| Crystal | Symmetry | experiment | Functional | Remark | Result |
|---|---|---|---|---|---|
| MoCrCaO4 | Imma, #74 | - | r2SCAN+U | the magnetic order is undecided | largest atomic moment 2.48 μB; magnetisation 0.00 T; lead of parallel spins over the best other order -36 meV per magnetic atom |
| BaSi3P2Se4 | P21 | - | r2SCAN+rVV10 | - | net magnetic moment 0.00 μB/atom |
| C15 TaV2 | Fd-3m | shear modulus = 47.8 GPa (10 K, resonant ultrasound spectroscopy); TaV2 (alloy, Im-3m): Young's modulus = 143.8 GPa (295 K, resonant ultrasound spectroscopy) | r²SCAN | - | shear modulus 32 GPa; Young's modulus 91 GPa |
| α-PbF2 | Pnma | PbF2 (phase not stated): electronic permittivity = 3.08 | r²SCAN | - | electronic permittivity by r2SCAN 3.44 |
| YbRbI3 | Pnma, #62 | - | r2SCAN+rVV10 | - | density 5.27 g/cm³; energy above competing phases -16 meV/atom; cohesive energy 3.24 eV/atom |
| orthorhombic TiGdO3 | - | saturation moment per atom = 1.2 μB (single crystal, magnetometry) | GGA-PBE | - | largest atomic moment 6.66 μB; magnetisation 1.17 T; size of the spin polarisation at Fermi level 99 % |
| MgTb3CaSi3 | P-31m, #162 | - | r²SCAN | - | formation energy -0.61 eV/atom |
| La3SnN | Pm-3m | - | r²SCAN | - | net magnetic moment 0.00 μB/atom |